Simulation summary

r²SCANh gives monoclinic Ga1 O3 Rb3 (C2/m) a magnetic moment of 0.00 μB per atom.

r²SCAN+D4 predicts that monoclinic tetrafluorobenzoquinone (P2<sub>1</sub>/c) has a formation energy of -0.77 eV per atom.

r2SCAN predicts that the (601) surface of monoclinic Ag2 Ru1 Sc8 (C2/m) has a work function of 3.34 eV.

r2SCAN predicts that orthorhombic Co1 Ru5 Sc6 (Immm) has a largest atomic moment of 1.31 μB, a magnetisation of 0.00 T, a size of the spin polarisation at Fermi level of 0.00 % and a lead of parallel spins over the best other order of -18 meV per magnetic atom.

r²SCAN0 gives CdF2 (P42/mnm) a formation energy of -2.53 eV per atom. In the lab, CdF2 (Fm-3m) shows a formation enthalpy of -700 kJ/mol, or -2.42 eV/atom (298 K, thermochemical tables).

r2SCAN predicts that the (100) surface of Rh4ZnSi2 (P4/mmm) has a surface energy of 1.91 J/m².

r2SCAN predicts that orthorhombic Fe2 K1 S3 (Cmcm) has a calculated least direct gap of 1.41 eV.

r²SCAN+rVV10 predicts that the (001) surface of tetragonal Ag1 Cu2 S4 Sb1 (I-42m) has a surface energy of 0.49 J/m².

r2SCAN predicts that the (101) surface of Sr3AgZn (P21/m) has a work function of 2.45 eV.

r²SCAN+rVV10 predicts that NaBS2 (R-3c) has a bulk modulus of 25 GPa.

r2SCAN gives the (001) surface of monoclinic Al4 Fe7 Ga1 (Cm) a surface energy of 1.96 J/m².

r2SCAN predicts that cubic N1 Ta3 Zn3 (Fd-3m) has a formation energy of -0.55 eV per atom.

r2SCAN gives orthorhombic La3 Rh1 Se2 (Immm) a volume of 28.3 Å³ per atom.

r2SCAN gives orthorhombic Co2 Sc1 Sn2 (Pmmn) a shear modulus of 59 GPa and a Young's modulus of 147 GPa.

r2SCAN predicts that the (10-14) surface of SrZrN2 (R-3m) has a surface energy of 0.78 J/m².

r²SCAN+U, with independent particles gives monoclinic Fe2 O5 Te1 (P2<sub>1</sub>/c) (gap: own, wavelength: 365, period: 100, width: 30, height: 150) a film's refractive index n at 365 nm of 2.70 and a film's extinction coefficient k at 365 nm of 0.70.

r2SCAN gives orthorhombic As2 In1 K2 Li1 (Cmce) a density of 3.61 g/cm³, an energy above competing phases of -73 meV/atom and a cohesive energy of 2.63 eV/atom.

r2SCAN predicts that monoclinic Ag1 In1 Mg2 Se4 (Cm) has a volume of 27.1 Å³ per atom.

r²SCAN, quasi-harmonic to first order gives orthorhombic Al4 Ca3 O10 Zn1 (Pca2<sub>1</sub>) a mean linear thermal expansion at 300 K by r2SCAN of 7.5 10⁻⁶/K, a mean linear thermal expansion from 300 to 1000 K by r2SCAN of 9.1 10⁻⁶/K, a mean Grüneisen parameter at 300 K by r2SCAN of 0.99 and a thermal pressure coefficient at 300 K by r2SCAN of 2.31 MPa/K.

r2SCAN gives HgZnSeS (R3m) a formation energy of -0.55 eV per atom.

HSE06 predicts that orthorhombic Ag2 Hg1 Se4 Si1 (Pmn2<sub>1</sub>) has a formation energy of -0.38 eV per atom.

r2SCAN predicts that tetragonal Ac1 Cu1 O1 S1 (P4/nmm) has a bulk modulus of 85 GPa.

the Boltzmann equation for a metal (r²SCAN, scaled by Ziman's formula, with PBEsol's spin-orbit correction) gives orthorhombic Au1 Ba1 Sn1 (Imm2) a phonon-limited resistivity at 77 K by Ziman's formula in r2SCAN, with any correction for spin-orbit coupling of 13.08 μΩ cm.

r2SCAN predicts that monoclinic Na4 O3 Sn1 (Cc) has a volume of 16.5 Å³ per atom.